Calculated properties

At the GGA-PBEsol level, MgCd2Sc6Ga3 [C2/m, monoclinic] (remark: without LO-TO splitting) shows a highest-frequency Γ mode without LO–TO splitting of 326 1/cm.
At the SevenNet-l3i5 (machine-learned potential) level, BaCdBiH [P4/nmm, tetragonal] (remark: without LO-TO splitting) shows a highest-frequency Γ mode without LO–TO splitting of 756 1/cm.
According to MACE-MPA-0 (machine-learned potential), Sc5TiRu8In2 [P2/m, monoclinic] (remark: without LO-TO splitting) has a highest-frequency Γ mode without LO–TO splitting of 242 1/cm.
According to MACE-MPA-0 (machine-learned potential), CuGeBi2 [I-42d, tetragonal] (remark: without LO-TO splitting) has a highest-frequency Γ mode without LO–TO splitting of 164 1/cm.
At the r2SCAN meta-GGA level, Co6NiGe4 [P3m1, trigonal] (remark: doubtful; without LO-TO splitting) shows a highest-frequency Γ mode without LO–TO splitting of 308 1/cm.
At the r2SCAN meta-GGA level, La3Al2In4 [C2/m] (remark: without LO-TO splitting) shows a highest-frequency Γ mode without LO–TO splitting of 268 1/cm.
At the PET-OMat-S (machine-learned potential) level, Fe2NiSn3 [Cmmm, orthorhombic] (remark: without LO-TO splitting) shows a highest-frequency Γ mode without LO–TO splitting of 251 1/cm.
According to PET-OMat-S (machine-learned potential), PbSn2Zn2Te5 [I4mm] (remark: without LO-TO splitting) has a highest-frequency Γ mode without LO–TO splitting of 150 1/cm.
At the HSE06 hybrid DFT level, TaPt6Sn [P4/mmm, tetragonal] (remark: without LO-TO splitting) shows a highest-frequency Γ mode without LO–TO splitting of 177 1/cm.
According to SevenNet-l3i5 (machine-learned potential), PbPtO4 [P2/m, monoclinic] (remark: without LO-TO splitting) has a highest-frequency Γ mode without LO–TO splitting of 637 1/cm.
At the GGA-PBEsol level, TiMn2Mg [P4/mmm, tetragonal] (remark: doubtful; without LO-TO splitting) shows a highest-frequency Γ mode without LO–TO splitting of 363 1/cm.
At the MACE-MPA-0 (machine-learned potential) level, MnPt4Cd3 [Pmmm, orthorhombic] (remark: without LO-TO splitting) shows a highest-frequency Γ mode without LO–TO splitting of 200 1/cm.
According to HSE06+D3, C8O4Te2 [Pnnm, orthorhombic] ((001) plane strained biaxially by +2%) (remark: without LO-TO splitting) has a highest-frequency Γ mode without LO–TO splitting of 1900 1/cm.
According to rVV10, S2As2O9 [P2_1/c, monoclinic] (under 1.5 GPa) (remark: without LO-TO splitting) has a highest-frequency Γ mode without LO–TO splitting of 1202 1/cm.
According to rVV10, C6H18Cr2N12 [R-3, rhombohedral] (under 2 GPa) (remark: without LO-TO splitting) has a highest-frequency Γ mode without LO–TO splitting of 3398 1/cm.
According to DFT-LDA, B1 YTe (remark: without LO-TO splitting) has a highest-frequency Γ mode without LO–TO splitting of 185 1/cm.
According to HSE06+D3, CO2 [P4_2/mnm, tetragonal] (under 3 GPa) (remark: without LO-TO splitting) has a highest-frequency Γ mode without LO–TO splitting of 2440 1/cm. Experimentally, CO2 (alpha-CO2 (cubic), Pa-3) has a highest zone-centre phonon of 2344 cm⁻¹ (film, 65 K, infrared transmission spectroscopy).
According to GGA-PBEsol, NbAu3 [Pmmn, orthorhombic] (remark: without LO-TO splitting) has a highest-frequency Γ mode without LO–TO splitting of 190 1/cm.
At the GGA-PBEsol level, Rb2TlAs [Amm2] (remark: without LO-TO splitting) shows a highest-frequency Γ mode without LO–TO splitting of 154 1/cm.
According to PET-OMat-S (machine-learned potential), Hg3Sn2S2Te3 [R3m, rhombohedral] (remark: without LO-TO splitting) has a highest-frequency Γ mode without LO–TO splitting of 141 1/cm.
At the CHGNet 0.3.0 (machine-learned potential) level, CdMnOS [P4/nmm, tetragonal] (remark: not the ground state; without LO-TO splitting) shows a highest-frequency Γ mode without LO–TO splitting of 462 1/cm.
According to PET-OMat-S (machine-learned potential), Co3CuN [Pm-3m, cubic] (remark: without LO-TO splitting) has a highest-frequency Γ mode without LO–TO splitting of 581 1/cm.
According to SevenNet-0 (machine-learned potential), rock-salt TiN [Fm-3m] (remark: without LO-TO splitting) has a highest-frequency Γ mode without LO–TO splitting of 491 1/cm.
At the PET-OMAD-S (machine-learned potential) level, Ti3WC2N2 [R-3m] (remark: without LO-TO splitting) shows a highest-frequency Γ mode without LO–TO splitting of 709 1/cm.
According to SevenNet-l3i5 (machine-learned potential), Mo2WGa3O12 [C2/m, monoclinic] (remark: without LO-TO splitting) has a highest-frequency Γ mode without LO–TO splitting of 845 1/cm.
At the MACE-MPA-0 (machine-learned potential) level, marcasite FeS2 [Pnnm, orthorhombic] (remark: without LO-TO splitting) shows a highest-frequency Γ mode without LO–TO splitting of 396 1/cm. As measured, FeS2 (Pnnm) has a highest zone-centre phonon of 455 cm⁻¹ (Raman scattering).
At the SevenNet-l3i5 (machine-learned potential) level, TiFeAl [I4mm, tetragonal] (remark: doubtful: it relaxed to a cell whose proportions differ from the given one's by over 8%; without LO-TO splitting) shows a highest-frequency Γ mode without LO–TO splitting of 411 1/cm.
According to PET-OMat-S (machine-learned potential), Fe3Al5 [P4/mmm, tetragonal] (remark: without LO-TO splitting) has a highest-frequency Γ mode without LO–TO splitting of 433 1/cm.
At the GGA-PBEsol level, NiPtAl12 [P-1, triclinic] (remark: without LO-TO splitting) shows a highest-frequency Γ mode without LO–TO splitting of 362 1/cm.
According to HSE06 hybrid DFT, YOs3B2 [P6/mmm] (remark: without LO-TO splitting) has a highest-frequency Γ mode without LO–TO splitting of 651 1/cm.
According to MACE-MPA-0 (machine-learned potential), HgMg6Te7 [I-4m2, tetragonal] (remark: without LO-TO splitting) has a highest-frequency Γ mode without LO–TO splitting of 251 1/cm.
According to PET-MAD-S 1.6 (machine-learned potential), Ta4AuC2Bi [P-6m2] (remark: without LO-TO splitting) has a highest-frequency Γ mode without LO–TO splitting of 606 1/cm.